At the LDA level, the (11-20) surface of ZnBi2O6 (P-31m) (8.2 Å film) shows a calculated bandgap of 0.65 eV. In the lab, bulk ZnBi2O6 (P42/mnm) shows a band gap of 1.7 eV (powder, optical band gap).
According to optB86b-vdW, a (110) slab of Cr2FeAl (F-43m, no. 216) (film 4.0 angstroms in thickness) (remark: doubtful) has a calculated bandgap of 0.00 eV.
According to BLYP+D3, Cd2Hg4Se5S (P1, no. 1) has a calculated bandgap of 0.00 eV.
At the r2SCAN+SOC level, NbW2Mo8 (C2/m) shows a calculated bandgap of 0.00 eV.
According to LDA, the (010) surface of TiMnSb (Pnma) (5.7 Å film) (remark: doubtful) has a calculated bandgap of 0.00 eV.
At the HSEsol level, a film, in (11-20) orientation, of Cs2KI3 (slab thickness ca. 10 Å, Miller indices {110} in the underlying cubic lattice, Na substitution at the outermost Cs positions) shows a calculated bandgap of 3.90 eV.
According to HSE, a (11-20) slab of AlB3As4 (R3m, no. 160) (film 3.5 angstroms in thickness) has a calculated bandgap of 2.23 eV.
At the r2SCAN+SOC level, Au2Ag8Zn (C2/m, no. 12) shows a calculated bandgap of 0.00 eV.
At the r2SCAN+SOC level, a (100) slab of TiTaW4 (Cmmm, no. 65) (film 8.9 angstroms in thickness) shows a calculated bandgap of 0.00 eV.
According to HSE, Ca3Cu2Al7 (C2/m) has a calculated bandgap of 0.00 eV.
According to HSE, Ta2Ga2O2BrCl7 (P1, no. 1) has a calculated bandgap of 2.52 eV.
According to evGW0@PBEsol, B8P6SbAs (Amm2) has a calculated bandgap of 1.65 eV.
At the evGW0@r2SCAN level, Ga2SeS (P2/m) shows a calculated bandgap of 2.46 eV.
According to GGA-PBEsol, the (110) surface of WRh (P4/mmm) (7.7 Å film) has a calculated bandgap of 0.00 eV. In the lab, bulk WRh (phase not stated) shows a band gap of 0 eV (a metal, no gap).
At the HSE level, a (001) slab of SrMg2Pt (Cmcm, no. 63) (film 4.1 angstroms in thickness) shows a calculated bandgap of 0.00 eV.
At the r2SCAN+rVV10 level, the (11-20) surface of Rh3Co4 (R-3m) (6.5 Å film) shows a calculated bandgap of 0.00 eV.